{"compound": "MgScSe2", "space_group": "P4/mmm", "method": "PET-OMat-S (machine-learned potential)", "average volume per atom [Å³/atom]": 20.9}
{"compound": "VPt2Ni2", "space_group": "C2/m", "method": "SevenNet-0 (machine-learned potential)", "remark": "doubtful: it relaxed to a cell whose proportions differ from the given one's by over 8%", "average volume per atom [Å³/atom]": 13.0}
{"compound": "Nb2MoRu", "space_group": "Fm-3m", "method": "mBEEF", "average volume per atom [Å³/atom]": 15.9}
{"compound": "BaAg2Sn", "space_group": "R-3m", "method": "rev-vdW-DF2", "average volume per atom [Å³/atom]": 29.1}
{"compound": "dinickel boride", "space_group": "I4/mcm", "system": "under biaxial strain of -2% in the (001) plane", "experiment": "unstrained Ni2B (I4/mcm): volume = 8.82 Å³/atom (diffraction)", "method": "r2SCAN", "average volume per atom [Å³/atom]": 8.3}
{"compound": "NbAs", "space_group": "I41md", "system": "-2% biaxial strain in the (110) plane", "experiment": "unstrained NbAs (I41md): volume = 17.39 Å³/atom (diffraction)", "method": "CHGNet 0.3.0 (machine-learned potential)", "average volume per atom [Å³/atom]": 17.7}
{"compound": "Sr2SSe", "space_group": "P4/mmm", "method": "PBEsol", "average volume per atom [Å³/atom]": 28.3}
{"compound": "r-boron nitride", "space_group": "R3m", "system": "ε_[11-20] = +1.5%, uniaxial", "experiment": "unstrained BN (F-43m): volume = 5.91 Å³/atom (diffraction)", "method": "GFN1-xTB (tight binding)", "average volume per atom [Å³/atom]": 9.3}
{"compound": "TaNbF8", "space_group": "Cmmm", "method": "optB86b-vdW", "average volume per atom [Å³/atom]": 13.4}
{"compound": "Nb2Al3", "space_group": "P4/m", "method": "PET-MAD-S 1.6 (machine-learned potential)", "average volume per atom [Å³/atom]": 16.3}
{"compound": "InAl3P2As2", "space_group": "R3m", "system": "P = 4 GPa", "method": "PBEsol", "average volume per atom [Å³/atom]": 21.7}
{"compound": "SbOCl2Br", "space_group": "C2/m", "method": "vdW-DF-C09", "average volume per atom [Å³/atom]": 23.1}
{"compound": "HfSc2Cu3Al6", "space_group": "C2/m", "method": "PBEsol", "average volume per atom [Å³/atom]": 15.8}
{"compound": "boron trichloride", "space_group": "P63/m", "system": "P = 4 GPa", "experiment": "BCl3 (P63/m) at ambient pressure: volume = 26.21 Å³/atom (diffraction)", "method": "r2SCAN+D3(BJ)-ATM", "average volume per atom [Å³/atom]": 20.1}
{"compound": "RbO2Cl", "space_group": "Cmcm", "method": "r2SCAN", "average volume per atom [Å³/atom]": 20.0}
{"compound": "Hf2NbPt", "space_group": "Fm-3m", "method": "MACE-MPA-0 (machine-learned potential)", "average volume per atom [Å³/atom]": 18.6}
{"compound": "La2Ni3Ge", "space_group": "P-6m2", "system": "under biaxial strain of -1% in the (0001) plane", "method": "PBEsol", "average volume per atom [Å³/atom]": 19.2}
{"compound": "MgHfSe3", "space_group": "R-3", "method": "PET-OMat-S (machine-learned potential)", "average volume per atom [Å³/atom]": 24.3}
{"compound": "ZnCdSe2", "space_group": "P3m1", "system": "superlattice period 2 + 2", "method": "r2SCAN", "average volume per atom [Å³/atom]": 25.7}
{"compound": "GeSc2Te4", "space_group": "R-3m", "method": "r2SCAN+rVV10", "average volume per atom [Å³/atom]": 29.1}
{"compound": "Pb2SnS3", "space_group": "Immm", "system": "under biaxial strain of +0.5% in the (010) plane", "method": "BLYP", "average volume per atom [Å³/atom]": 28.5}
{"compound": "InAl3P4", "space_group": "I-42m", "method": "PBEsol", "average volume per atom [Å³/atom]": 21.5}
{"compound": "InGa2AlSb4", "space_group": "R3m", "method": "r2SCAN", "average volume per atom [Å³/atom]": 30.6}
{"compound": "InGa5Sb6", "space_group": "P3m1", "system": "-2% biaxial strain in the (10-10) plane", "method": "r2SCAN+D3(BJ)", "average volume per atom [Å³/atom]": 28.6}
{"compound": "SrPdP", "space_group": "I41md", "method": "LDA", "average volume per atom [Å³/atom]": 20.5}
{"compound": "KNa3TiS4", "space_group": "P-43m", "method": "HSE06", "average volume per atom [Å³/atom]": 32.3}
{"compound": "AuInSb2", "space_group": "P4/mmm", "method": "r2SCAN", "average volume per atom [Å³/atom]": 25.9}
{"compound": "Mg2NiAu4", "space_group": "I4/mmm", "method": "HSEsol", "average volume per atom [Å³/atom]": 16.9}
{"compound": "CuNCO", "space_group": "Cmcm", "method": "SCAN+rVV10", "average volume per atom [Å³/atom]": 12.1}
{"compound": "ZrTiN2", "space_group": "C2/m", "method": "r2SCAN+rVV10", "average volume per atom [Å³/atom]": 10.7}
{"compound": "strontium oxide", "space_group": "P63mc", "experiment": "SrO (Fm-3m): volume = 17.01 Å³/atom (diffraction)", "method": "rigid-ion Morse (force field)", "average volume per atom [Å³/atom]": 22.9}
{"compound": "MgWN2", "space_group": "P63mc", "method": "r2SCAN+SOC", "average volume per atom [Å³/atom]": 10.8}